Simulation summary

formula; space group; case; method; remark; top zone-centre optical mode [cm⁻¹]; measured
AlGaO8Sb2; P2; +1% biaxial strain in the (001) plane, other dimensions held; PBEsol; without LO-TO splitting; 738; -
delta-AuSn; -; +1% uniaxial strain along [0001], other dimensions held; PET-MAD-S 1.6 (machine-learned potential); without LO-TO splitting; 152; -
YPtPdIn; F-43m; -; HSE06; without LO-TO splitting; 176; -
CaWO4; I41/a; -1.5% uniaxial strain along [001]; SevenNet-l3i5 (machine-learned potential); without LO-TO splitting; 851; unstrained CaWO4 (scheelite, I41/a): highest zone-centre phonon = 912 cm⁻¹ (single crystal, Raman, Ag mode)
Ba2CdO6W; I4/m; at 6 GPa; r²SCAN; without LO-TO splitting; 866; Ba2CdO6W (Fm-3m) at ambient pressure: highest zone-centre phonon = 845 cm⁻¹ (powder, Raman)
NbPtS2Se2; P-3m1; -; BEEF-vdW; "doubtful: it relaxed to a cell whose proportions differ from the given one's by over 8%; without LO-TO splitting"; 349; -
Al2GaO6Sc; R3m; -; r2SCAN+D3(BJ); without LO-TO splitting; 751; -
AgCs2F6Rh; Fm-3m; -; PBEsol; without LO-TO splitting; 477; -